Calculations on scandium titanium nitride (Sc3TiN4) in No. 221 with DFT (PBEsol) (remark: doubtful) yield a density of states within about 0.4 eV of the Fermi level of 0.169 states/eV per atom. With DFT (PBE), we obtain for AlC2Ta3 MAX phase a density of states within about 0.4 eV of the Fermi level of 0.205 states/eV per atom. Calculations on tantalum tungsten molybdenum nitride (TaWMoN3) in No. 156 with DFT (PBE) yield a density of states within about 0.4 eV of the Fermi level of 0.492 states/eV per atom. With DFT (PBE), we obtain for B2 ZrRu in Pm-3m a density of states within about 0.4 eV of the Fermi level of 0.360 states/eV per atom. With LAK, we obtain for WMn2Sn in Fm-3m (remark: doubtful: a missing or small moment may come from starting with too little spin, or none) a density of states within about 0.4 eV of the Fermi level of 0.200 states/eV per atom. Calculations on iron germanide (Fe3Ge) in No. 221 with RPBE yield a density of states within about 0.4 eV of the Fermi level of 0.817 states/eV per atom, a spin polarisation near the Fermi level of -45.47 % and a largest spin moment on one atom of 2.093 μB. In experiments on it, the ordered moment is 2.2 μB (for Fe, magnetization and Mossbauer spectroscopy). With DFT-LDA, we obtain for B_Ag in hcp Ag in No. 194 (1/36 substitution) a density of states within about 0.4 eV of the Fermi level of 0.282 states/eV per atom. Calculations on strontium zirconium ruthenium oxide (Sr2ZrRuO6) in No. 123 with DFT-LDA yield a density of states within about 0.4 eV of the Fermi level of 0.415 states/eV per atom, a spin polarisation near the Fermi level of -2.11 % and a largest spin moment on one atom of 0.292 μB. With optB88-vdW, we obtain for NbSeTe in P3m1 a density of states within about 0.4 eV of the Fermi level of 0.758 states/eV per atom. Calculations on Sn_As (4-fold site) in yttrium copper arsenide (YCuAs2) in No. 129 (1/16 substitution) with optB88-vdW yield a density of states within about 0.4 eV of the Fermi level of 0.282 states/eV per atom. Calculations on a neutral B interstitial in epsilon-ZrH2 in I4/mmm (24-atom cell) with TPSS yield a density of states within about 0.4 eV of the Fermi level of 0.275 states/eV per atom. With DFT (PBEsol), we obtain for O substituting for N (next to 2 Nb and 4 Zr) in ZrNbN2 in Pmma (12.5% O) a density of states within about 0.4 eV of the Fermi level of 0.361 states/eV per atom. Calculations on orthorhombic O3RuSr with DFT (r2SCAN) yield a density of states within about 0.4 eV of the Fermi level of 0.821 states/eV per atom. With rev-vdW-DF2, we obtain for neutral V_Se (site 1 of 3) in NbSSe3W in No. 156 (24-atom supercell) (remark: doubtful) a density of states within about 0.4 eV of the Fermi level of 0.269 states/eV per atom. Calculations on Bi_Sb in aurostibite (AuSb2) (6.25% Bi doping) with DFT-LDA yield a density of states within about 0.4 eV of the Fermi level of 0.429 states/eV per atom. With DFT (r2SCAN), we obtain for neutral V_Pb in A15 Nb3Pb (32-atom supercell) a density of states within about 0.4 eV of the Fermi level of 1.121 states/eV per atom. Calculations on Al3As5Ga5N3 in No. 156 with DFT (PBE) yield a density of states within about 0.4 eV of the Fermi level of 0.063 states/eV per atom. With DFT (r2SCAN), we obtain for neutral Sn_Ge in GeSi2Sn in No. 156 (36-atom supercell) a density of states within about 0.4 eV of the Fermi level of 0.043 states/eV per atom. Calculations on neutral As_Sb in Ag4AsSbSr in No. 160 (28-atom supercell) with DFT (r2SCAN) yield a density of states within about 0.4 eV of the Fermi level of 0.111 states/eV per atom. Calculations on C_N in actinium nitride (AcN) in No. 186 (1/24 substitution) with r2SCAN+D3(BJ) yield a density of states within about 0.4 eV of the Fermi level of 0.191 states/eV per atom. Calculations on Zn_Al in titanium niobium aluminum carbide (TiNbAlC) in No. 164 (25% Zn doping) with revPBE yield a density of states within about 0.4 eV of the Fermi level of 0.410 states/eV per atom. Calculations on Ag3Cu3Sn2 in Pm with PBE+rVV10L yield a density of states within about 0.4 eV of the Fermi level of 0.241 states/eV per atom. With WC, we obtain for Ga-I a density of states within about 0.4 eV of the Fermi level of 0.247 states/eV per atom. With DFT (PBEsol), we obtain for Ga_Al in Heusler AlMn2V (1/8 substitution) (remark: doubtful) a density of states within about 0.4 eV of the Fermi level of 0.694 states/eV per atom, a spin polarisation near the Fermi level of -75.27 %, a net spin moment of the cell of 15.82 μB and a largest spin moment on one atom of 1.340 μB.